Within r²SCAN+rVV10, NbIBr3 (P-1) is found to have an E_f of -0.9 eV per atom. NdTeCl (#62) was studied in PBE (remark: 4f levels left out), where its theoretical energy band gap equals 0.8 eV. Within PBE, Zr5Pb3 (P63/mcm) is found to have an atomic volume of 24 Å³/atom. In the lab, it shows a volume of 23.04 Å³/atom (diffraction). CsBiF4 (#194) was studied in HSE06, where its theoretical minimum direct band gap equals 6.26 eV and its density equals 5.66 g/cm³. Ca3PbN (#221) was studied in r2SCAN, where its atomic volume equals 24 Å³/atom. Within r2SCAN, V2MnRu4Sn (P4/mmm) is found to have a net spin moment of 0.0 μB per atom. Within PBE0, SrLu2Al2O7 (#139) is found to have an atomic volume of 11 Å³/atom. Within HSE06, KY(SO4)2 (#12) is found to have an atomic volume of 17 Å³/atom. Within r²SCAN+rVV10, Hg4AsCl4 (C2/m) is found to have an atomic volume of 26 Å³/atom. Pb2La2O7 (#74) was studied in r2SCAN, where its electronic dielectric permittivity εel (r2SCAN meta-GGA) equals 5.33. Sr2CoSi2O7 (#15) was studied in r²SCAN+U, where its largest atomic magnetic moment equals 2.50 μB, its spontaneous magnetization equals 0.00 T and its lowest energy among non-FM spin configurations, referenced to FM equals -3 meV per magnetic atom. In experiments on Sr2CoSi2O7 (P-421m), the ordered moment is 2.94 μB (single crystal, for Co, 2.3 K, single-crystal neutron diffraction) and the saturation moment per atom is 0.2917 μB (single crystal, in a saturating field, 2 K, high-field magnetization up to 32 T). Within HSE06, CuCN (#160) is found to have an atomic volume of 23 Å³/atom.